DFT results

When a sheet of HfSn2SSe5 [Cm] (1 layer) is calculated with PBE+D3(BJ), the ionization potential is 5.83 eV.

When Ge1 O8 Si2 Sn1 [P1, triclinic] is calculated with PBEsol (remark: doubtful), the hole mass (harmonic mean over directions) is 3.140 m_e.

We ran PET-OMAD-S+D3(BJ) (machine-learned potential) on an atomically thin sheet of Se1 Te1 W1 [Pnma, orthorhombic] (thickness 1 layer) and found that its cleavage energy is 0.90 J/m².

When Co1 Mn1 O5 Sr2 [P4/mmm, tetragonal] is calculated with r²SCAN, the largest spin moment on one atom is 3.080 μB.

We ran PBEsol on a neutral Al vacancy (next to 6 Al and 6 Cu) in Al2 Cu1 [Cmcm, orthorhombic] (supercell size: 36 atoms) and found that its mean outward shift of the defect site's first shell of neighbours is -0.083 Å and its largest shift of a host atom is 0.625 Å.

We ran rSCAN on an α-Ga2O3(0001) slab [R-3c, rhombohedral] (13.5 Å thick) and found that its calculated band gap is 3.46 eV. As measured, bulk Ga2O3 (α, corundum, R-3c) has a band gap of 5.1 eV.

When the (11-20) surface of wurtzite SiGe [P63mc] (9.9 Å film, hydrogen-capped) is calculated with PBEsol, the calculated band gap is 1.27 eV. In experiments on Si0.5Ge0.5 (alloy, amorphous), the optical gap is 1.43 eV (film, hydrogenated a-Si,Ge:H, about 50 at.% Ge, magnetron sputtered, Tauc plot).

When a neutral In vacancy (next to 4 As) in As3 In5 P2 [Imm2, orthorhombic] (30-atom supercell, referenced to the pure elements) is calculated with PBE, the formation energy is 3.31 eV.

When substitutional Cd on the Ga site in zinc blende GaSb [F-43m, cubic] (1/16 substitution) is calculated with PET-MAD-S 1.6+D3(BJ) (machine-learned potential), the substitution energy is 0.47 eV.

When Ga5P4As [Cm] is calculated with PBE0@PBE, the calculated widest gap near the Fermi level is 2.803 eV and the calculated gap between filled and empty levels is 2.803 eV. Experimentally, GaP0.8As0.2 (alloy, F-43m) has a band gap of 2.06 eV (polycrystal, indirect, photovoltaic and luminescence).

When an Al3 Cu1 Pt1(11-20) slab [P3m1, trigonal] (6.3 Å thick) is calculated with PBEsol, the surface energy is 1.39 J/m².

We ran PBE on a neutral Zr antisite on the Ti site (site 2 of 2) in Hf1 O8 Ti2 Zr1 [I-4m2, tetragonal] (supercell size: 36 atoms) and found that its mean outward shift of the defect site's first shell of neighbours is 0.105 Å and its largest shift of a host atom is 0.116 Å.

We ran PBE on a neutral Mg vacancy (site 1 of 2) in Mg3 O4 Zn1 [R-3m, rhombohedral] (32-atom supercell, referenced to the pure elements) (remark: doubtful: it includes the strain energy of another functional's geometry) and found that its formation energy is 7.80 eV.

When a MoPt2-type VPt2(001) slab (12.6 Å thick) is calculated with WC, the density of states within about 0.2 eV of the Fermi level is 1.170 states/eV per atom.

When P3 Sn1 [R-3m, rhombohedral] is calculated with PBEsol, the volume is 20.2 Å³ per atom. Experimentally, it has a volume of 20.65 Å³/atom (diffraction).

We ran PBEsol on the (110) surface of CoPd [Pmmm] (8.5 Å film) and found that its density of states within about 0.2 eV of the Fermi level is 0.979 states/eV per atom, its spin polarisation near the Fermi level is -62.90 % and its largest spin moment on one atom is 1.950 μB.

We ran r²SCAN on 4H-Ag and found that its density of states within about 0.2 eV of the Fermi level is 0.266 states/eV per atom and its mean Fermi velocity is 14.32 10⁵ m/s.

When LaSi2NbO8 [I-4m2] is calculated with PBEsol, the lattice constant a is 6.874 Å and the lattice constant c is 5.986 Å.

We ran PBE+D3(BJ) on an atomically thin sheet of Nb1 S6 Ta1 W1 [Cm, monoclinic] (thickness 1 layer) and found that its electron affinity is 5.68 eV.

When a neutral Ta interstitial in TaWS4 [Cm] (36-atom cell) is calculated with PBE+D3(BJ), the density of states within about 0.4 eV of the Fermi level is 0.130 states/eV per atom.

We ran LDA on an atomically thin sheet of La1 Te6 Y1 [Amm2, orthorhombic] (2-layer) and found that its density of states within about 0.2 eV of the Fermi level is 0.266 states/eV per atom.

When a C1 Ge1 Si1(010) slab [C2/m, monoclinic] (3.4 Å thick) is calculated with PBE (remark: doubtful), the work function is 3.81 eV.

When Mo1 S6 W2 [Cm, monoclinic] is calculated with LDA (remark: doubtful: it includes the strain energy of another functional's geometry), the formation energy is -1.04 eV per atom.

When Nb2CAs MAX phase [P63/mmc] is calculated with PBEsol, the density of states within about 0.4 eV of the Fermi level is 0.353 states/eV per atom.

We ran PBE on a Cu2 Ni1 Sn1(001) slab [Cmcm, orthorhombic] (4.3 Å thick) and found that its density of states within about 0.2 eV of the Fermi level is 0.614 states/eV per atom.

We ran PBE on an O4 Ti1 W1(100) slab [I-4m2, tetragonal] (3.9 Å thick) and found that its density of states within about 0.2 eV of the Fermi level is 0.504 states/eV per atom.

We ran RPBE on a Co1 Ru1 Si2 V2(100) slab [Pmn2_1, orthorhombic] (7.4 Å thick) and found that its work function is 4.31 eV.

When In3GaN3As [Cm] is calculated with GFN1-xTB (tight binding), the bulk modulus is 65 GPa.

We ran PET-MAD-S 1.6 (machine-learned potential) on a neutral Mo antisite on the Nb site in C1 Mo1 N1 Nb1 [P3m1, trigonal] (36-atom supercell, referenced to the pure elements) and found that its formation energy is 1.43 eV.

When a tetragonal SiS2(110) slab [I-42d, tetragonal] (6.0 Å thick) is calculated with PBE, the ionization potential is 6.74 eV.

When an Al1 As1 Ga1 N1(11-20) slab [P3m1, trigonal] (3.5 Å thick) is calculated with PBEsol, the surface energy is 0.21 J/m².

We ran r²SCAN on a rock salt TiN(110) slab [Fm-3m, cubic] (4.5 Å thick) and found that its work function is 3.12 eV. Measurements on TiN (Fm-3m) find a work function of 4.5 eV (approximate value).